DFT results

Q: What does GFN1-xTB (tight binding) give for moissanite-6H (silicon carbide) (+2.4% (0001) biaxial strain)?
A: The cell volume per atom is 12 A^3/atom.
When unstrained SiC (6-layer polytype, P63mc) is measured, the volume is 10.36 Å³/atom (diffraction).

Q: What does DFT (r2SCAN) give for Li<sub>2</sub>PbCl<sub>4</sub> [C2/m]?
A: The cell volume per atom is 26 A^3/atom.

Task: estimate the MACE-MPA-0 (machine-learned potential) result for Al<sub>5</sub>N<sub>2</sub>P<sub>2</sub>As [Imm2] (remark: doubtful: it relaxed to a cell whose proportions differ from the given one's by over 8%).
Answer: cell volume per atom 16 A^3/atom

Q: What does DFT-PBEsol give for Ag<sub>2</sub>RhO<sub>2</sub>F [P-3m1]?
A: The cell volume per atom is 12 A^3/atom.

Q: What does vdW-DF3-opt1 give for InBiTa2O8 [P-1]?
A: The cell volume per atom is 13 A^3/atom.

Task: estimate the DFT (LDA) result for ordered Ba<sub>0.5</sub>Sr<sub>0.5</sub>AgGa [P-3m1].
Answer: cell volume per atom 25 A^3/atom

Task: estimate the DFT (r2SCAN) result for lanthanum niobate [Cmc2<sub>1</sub>].
Answer: cell volume per atom 14 A^3/atom
In experiments on LaNbO4 (C2/c), the volume is 13.95 Å³/atom (diffraction).

Q: What does HSE06+D3 give for SiF4 [I-43m] (at 2 GPa)?
A: The cell volume per atom is 14 A^3/atom.
As measured, SiF4 (I-43m) at ambient pressure has a volume of 15.83 Å³/atom (diffraction).